crystal & symmetry & system & observed & method & volume [Å³/atom] \\
\hline
LuInSi$_2$O$_7$ & C2 & - & - & DFT (PBEsol) & 12 \\
NbSnO$_4$ & P2$_1$3 & - & - & hybrid DFT (HSE06) & 15 \\
TaIrNi & P6$_3$/mmc & - & - & hybrid DFT (HSE06) & 14 \\
La2Ag3AuSi4 & C222 & at 4.5 GPa & - & r²SCAN+SOC & 19 \\
GeSiC & Imm2 & +3% uniaxial strain along [100] & - & PET-OMAD-S (machine-learned potential) & 14 \\
La2B3C & Imm2 & - & - & DFT (PBEsol) & 12 \\
MnFe7 & Fm-3m & - & - & TM & 12 \\
Al4NAs3 & Amm2 & +3% biaxial strain in the (010) plane & - & HSEsol & 20 \\
RbIrSe$_2$ & R$\bar{3}$m & - & - & r²SCAN+rVV10 & 24 \\
CaCuP & P6$_3$/mmc & - & - & DFT-LDA & 17 \\
Zn3Si5 & R-3m & - & - & MACE-MPA-0 (machine-learned potential) & 16 \\
9R-BaRuO3 & R-3m & - & volume 13.78 Å³/atom (diffraction) & hybrid DFT (HSE06) & 14 \\
Y$_4$C$_2$SbAs & P$\bar{6}$m2 & - & - & DFT (r2SCAN) & 21 \\
HfNbCr$_4$ & F$\bar{4}$3m & biaxial ε$_∥$ = -1.5%, (110) plane & - & DFT (PBEsol) & 14 \\
Hg$_2$GeSiAs$_4$ & I$\bar{4}$ & uniaxial [001] strain of +1% & - & B1WC & 24 \\
LiHfPtIn & F$\bar{4}$3m & - & - & MACE-MPA-0 (machine-learned potential) & 17 \\
BaCa$_3$Ge$_8$ & R32 & uniaxial [0001] strain of -4.5% & - & PET-MAD-S 1.6 (machine-learned potential) & 24 \\
NbMo$_4$ & R$\bar{3}$m & - & - & DFT (PBEsol) & 16 \\
In$_4$N$_3$Sb & R3m & - & - & DFT (PBEsol) & 19 \\
LaNiAs & P6$_3$/mmc & - & - & SevenNet-l3i5 (machine-learned potential) & 21 \\
ZrNbN$_2$ & P4/mmm & - & - & hybrid DFT (HSE06) & 11 \\
LiCrSe2 & R3m & - & - & HSE12s & 20 \\
Cu$_3$Al$_5$ & Amm2 & - & - & DFT (PBEsol) & 14 \\
delafossite YCuO$_2$ & R$\bar{3}$m & biaxial ε$_∥$ = +1.6%, (0001) plane & - & WC & 15 \\
Nb$_3$In & Pm$\bar{3}$n & - & volume 18.64 Å³/atom (diffraction) & DFT-LDA & 18 \\
Ca$_2$Si$_3$O$_8$ & C2/m & - & - & SevenNet-0 (machine-learned potential) & 11 \\
SrPtCuZn & R3m & uniaxial [1$\bar{1}$00] strain of +0.8% & - & DFT (PBEsol) & 21 \\
Zn3AsBr2Cl & Pm & - & - & DFT (PBEsol) & 27 \\
HfMoGe & Pnma & biaxial ε$_∥$ = +3%, (100) plane & - & SevenNet-l3i5 (machine-learned potential) & 18 \\
In4B2As3Sb3 & P3m1 & - & - & r²SCAN+SOC & 27 \\
InS & Pnnm & +0.8% biaxial strain in the (001) plane & unstrained InS (Pnnm): volume 23.29 Å³/atom (diffraction) & DFT (r2SCAN) & 25 \\
Sc$_2$Hf$_2$O$_7$ & C2/m & - & - & r²SCAN+D3(BJ)-ATM & 14 \\